Calculated properties

| Compound | Space group | experiment | Functional | Remark | Result |
|---|---|---|---|---|---|
| GeCl4 | P21/c | - | at 0 K, the Pockels tensor | - | maximum r$_{ij}$^S 0.00 pm/V; n³r^S/ε in the optimum orientation (ε ∥ applied field) 0.00 pm/V; maximum clamped electro-optic figure of merit n³r 0.00 pm/V |
| (110)-oriented eta-Fe$_{3}$Mo$_{3}$N surface | Fd$\bar{3}$m, No. 227 | - | r2SCAN | - | surface energy γ 2.63 J m-2 |
| (110)-oriented ZnCdTe$_{2}$ surface | I$\bar{4}$2d, No. 122 | - | r2SCAN+rVV10 | - | valence band maximum below the vacuum level 5.48 eV |
| Ni$_{5}$Sc$_{9}$Ge$_{8}$ | Immm, No. 71 | - | Meep, on r2SCAN | - | 365 nm extinction ratio as a wire-grid polarizer 28.0 dB; 365 nm transmittance as a wire-grid polarizer 65 % |
| Re$_{2}$BiO$_{6}$ | C2/c, No. 15 | - | r2SCAN | - | mean imaginary relative permittivity ε″ due to interband transitions in the 800–2500 nm range 12.6; mean absorption cross section per unit volume of a small sphere in water at wavelengths from 700 to 1350 nm 11.93 μm² per μm³; mean absorption cross section per unit volume of a small sphere in water at wavelengths from 400 to 700 nm 13.8 μm² per μm³ |
| Y4O4S3 | Amm2 | - | HSE06 | - | heat of formation -3.04 eV/atom |
| LiZnSb (lithium zinc antimonide) | P6$_{3}$mc, No. 186 | density 5.222 g/cm³ (GaGeLi type) | HSE06+D3 | - | calculated min. direct gap 1.00 eV; calculated energy gap including spin-orbit interaction 0.67 eV; density 5.64 g/cc; formation energy with respect to competing phases -68 meV/atom |
| Au$_{5}$Mn | Pmmn, No. 59 | - | PBEsol | - | max. current spin polarization P$_{max}$ over all directions (e–ph scattering only) 0.00 %; absolute value of the average spin polarisation of the phonon-limited current 0.00 %; electron-phonon resistivity at 300 K along the direction of highest conductivity 12.48 micro-ohm cm |
| Mg2CdO3 | P-3m1 | - | HSE06 | - | calculated min. direct gap 3.85 eV |
| Dy2MgTiO6 | P21/c | - | HSE06 | 4f levels left out | calculated E$_{gap}$ 4.99 eV |
| (11$\bar{2}$0)-oriented V$_{3}$Ti$_{4}$ surface | R$\bar{3}$m, No. 166 | - | r2SCAN | - | vacuum work function 4.29 eV |
| MgB$_{2}$ (magnesium diboride) | I4$_{1}$/amd, No. 141 | MgB2 (P6/mmm): shear modulus 115.6 GPa (polycrystal, 295 K, resonant ultrasound spectroscopy), Young's modulus 385 GPa (single crystal, 60 mN load, inclusion grains in sintered sample, nanoindentation) | r2SCAN+rVV10 | - | modulus of rigidity (G) 126 GPa; Young's modulus (Y) 300 GPa |